(11-20) 2H-zinc selenide surface, slab thickness = 6.0 Å by DFT (PBEsol) => nearest-neighbor distance averaged over all atoms 2.388 Å, film thickness measured between the outermost atomic centers 4.271 Å, shortest interatomic distance 2.365 Å
Ba2SrCaTi4O12 in I4/mmm by DFT-LDA => calculated band-gap energy 1.8 eV
NbMoSe4 in Cm, ultrathin sheet, 3 ML by PBE+D3(BJ) => E_vac − EF 5.5 eV
TiSnF8 in Cmmm, substitutional Pb impurity at the Ti site, 1 in every 4 substituted by PBE+D3(BJ) => length of lattice vector a 5.723 Å, b 8.349 Å, lattice constant c 5.727 Å, mean distance between the dopant and its 6 nearest neighbours 2.081 Å, relative change in mean atomic volume 4.248 %
La2ScTl9 in P-3m1 by DFT (PBEsol) => DOS near EF (about ±0.4 eV) 0.568 states/eV per atom
(110) TiW6 surface in C2/m, slab thickness = 4.3 Å by DFT-LDA (remark: doubtful: it includes the strain energy of another functional's geometry) => surface energy per unit area 4.0 J/m2
(110) B1 calcium oxide surface, slab thickness = 6.8 Å by DFT (PBE) => calculated band-gap energy 2.2 eV [expt.: bulk CaO (NaCl type, Fm-3m): band gap = 7.0 eV (approximate value)]
Rb2Se3 in Cmc21, (110) surface, 12.5 Å film by DFT (PBEsol) => ionization energy 3.9 eV
β-gold monoselenide by PBE+D3(BJ) => b 3.745 Å [expt.: b = 3.668 Å (powder X-ray diffraction, on the paper's own axes)]
Cs4MnCoS4 in I222 by DFT (PBE) => speed of sound (shear waves, polycrystal) 1.462 km/s, Debye temperature (elastic) 153.7 K
TiSi in Cmmm, neutral Si-on-Ti antisite, 32-atom cell, Ti-rich by DFT (PBE) => formation energy E_f 2.3 eV
4H-zinc sulfide, substitutional Cd impurity at the Zn site (site 1 of 2), 1 in every 16 substituted by PET-OMat-S (machine-learned potential) => substitution energy E_sub 0.5 eV